Computed values

crystal & space group & case & method & result & lab value \\
\hline
monoclinic Fe$_2$CdNaF$_9$ & C2/c & - & PBE+U & unit-cell parameter a 7.503 angstrom; b 11.99 angstrom; c 7.605 angstrom; interaxial angle β in the conventional cell 99.10 deg & - \\
trigonal AlGaP$_2$ & P3m1 & +3% uniaxial strain along [0001] & LDA & unit-cell parameter a 3.801 angstrom; c 6.485 angstrom; ρ$_{calc}$ 3.247 g/cm3; ⟨d$_{NN}$⟩ 2.352 angstrom; shortest P nearest-neighbour distance 2.350 angstrom; distance from P to its farthest first-shell neighbor 2.409 angstrom & - \\
monoclinic Tl$_2$CO$_3$ (thallium carbonate) & C2/m & +3% biaxial strain in the (010) plane & r2SCAN & unit-cell parameter a 11.36 angstrom; b 5.408 angstrom; c 7.127 angstrom; ρ$_{calc}$ 7.227 g/cm3; ⟨d$_{NN}$⟩ 1.778 angstrom; shortest C nearest-neighbour distance 1.294 angstrom & unstrained Tl2CO3 (monoclinic, C2/m): density = 7.11 g/cm³ (298 K) \\
VS$_2$ (vanadium disulfide) & - & nanosheet & LDA & unit-cell parameter a 3.090 angstrom; ⟨d$_{NN}$⟩ 2.310 angstrom; vertical distance between the top and bottom atoms 2.933 angstrom & - \\
rhombohedral V$_2$O$_3$ (vanadium sesquioxide) & R$\bar{3}$m & +1.6% biaxial strain in the (0001) plane & PBEsol & unit-cell parameter a 6.120 angstrom; c 8.383 angstrom; ρ$_{calc}$ 2.746 g/cm3; ⟨d$_{NN}$⟩ 1.783 angstrom; shortest V nearest-neighbour distance 1.783 angstrom; distance from V to its farthest first-shell neighbor 1.783 angstrom & unstrained V2O3 (R-3c): density = 4.87 g/cm³ (293 K) \\
monoclinic Ge$_3$Si$_7$ & Cm & - & LDA & unit-cell parameter a 12.80 angstrom; b 3.865 angstrom; c 9.451 angstrom; ρ$_{calc}$ 3.383 g/cm3; ⟨d$_{NN}$⟩ 2.348 angstrom; interaxial angle β in the conventional cell 119.5 deg & - \\
tetragonal WGeSi & I4mm & at 3 GPa & r2SCAN & unit-cell parameter a 3.252 angstrom; c 7.960 angstrom; ρ$_{calc}$ 11.23 g/cm3; ⟨d$_{NN}$⟩ 2.612 angstrom; shortest Ge nearest-neighbour distance 2.606 angstrom; distance from Ge to its farthest first-shell neighbor 2.679 angstrom & - \\
monoclinic SnGeTe$_2$ & Pm & - & PBEsol & unit-cell parameter a 4.412 angstrom; b 4.289 angstrom; c 6.149 angstrom; ρ$_{calc}$ 6.373 g/cm3; ⟨d$_{NN}$⟩ 2.906 angstrom; interaxial angle β in the conventional cell 90.77 deg & - \\
orthorhombic LaSb$_2$ (lanthanum diantimonide) & Cmce & - & PBEsol & unit-cell parameter a 6.323 angstrom; b 6.205 angstrom; c 18.04 angstrom; ρ$_{calc}$ 7.179 g/cm3; ⟨d$_{NN}$⟩ 3.045 angstrom; shortest Sb nearest-neighbour distance 2.844 angstrom & a = 6.335, b = 6.213, c = 18.55 Å (300 K, synchrotron powder X-ray diffraction, on the paper's own axes) \\
Cs2Nb2I3Br3 & Amm2 & - & LDA & unit-cell parameter a 5.750 angstrom; b 7.988 angstrom; c 14.08 angstrom; ρ$_{calc}$ 5.504 g/cm3; ⟨d$_{NN}$⟩ 2.865 angstrom; shortest Br nearest-neighbour distance 2.670 angstrom & - \\
orthorhombic Ni$_2$RuTiSi$_8$ & Cmmm & at 12 GPa & PBEsol & unit-cell parameter a 6.819 angstrom; b 12.90 angstrom; c 3.609 angstrom; ρ$_{calc}$ 5.137 g/cm3; ⟨d$_{NN}$⟩ 2.316 angstrom & - \\
rhombohedral HfBaP$_2$ & R$\bar{3}$m & at 1.5 GPa & PBEsol & unit-cell parameter a 3.869 angstrom; c 21.36 angstrom; ρ$_{calc}$ 6.793 g/cm3; ⟨d$_{NN}$⟩ 2.756 angstrom; mean distance between the barium site and the 6 closest atoms 3.104 angstrom & - \\
monoclinic CrPS$_4$ (chromium thiophosphate) & C2/m & -2.25% biaxial strain in the (001) plane & rev-vdW-DF2 & unit-cell parameter a 10.64 angstrom; b 7.058 angstrom; c 6.194 angstrom; ρ$_{calc}$ 3.015 g/cm3; ⟨d$_{NN}$⟩ 2.107 angstrom; shortest Cr nearest-neighbour distance 2.372 angstrom & CrPS4 (C2/m): a = 10.857, b = 7.248, c = 6.142 Å (powder X-ray diffraction, on the paper's own axes); unstrained CrPS4 (C2): density = 2.88 g/cm³ (directly measured density) \\
rhombohedral Si$_5$CGe$_4$ & R3m & +1% biaxial strain in the (0001) plane & PBEsol & unit-cell parameter a 3.802 angstrom; c 46.20 angstrom; ρ$_{calc}$ 3.814 g/cm3; ⟨d$_{NN}$⟩ 2.254 angstrom; shortest Ge nearest-neighbour distance 2.352 angstrom; distance from Ge to its farthest first-shell neighbor 2.391 angstrom & - \\
hexagonal MoWO$_2$S$_2$ & P$\bar{6}$m2 & at 2 GPa & PBE+D3(BJ) & unit-cell parameter a 2.960 angstrom; c 10.97 angstrom; ρ$_{calc}$ 7.497 g/cm3; ⟨d$_{NN}$⟩ 2.227 angstrom; shortest S nearest-neighbour distance 2.372 angstrom; distance from S to its farthest first-shell neighbor 2.372 angstrom & - \\
SnSiO4 & Pc & +1.5% biaxial strain in the (001) plane & r2SCAN & unit-cell parameter a 5.315 angstrom; b 5.383 angstrom; c 9.079 angstrom; ρ$_{calc}$ 3.323 g/cm3; ⟨d$_{NN}$⟩ 1.677 angstrom; shortest O nearest-neighbour distance 1.624 angstrom & - \\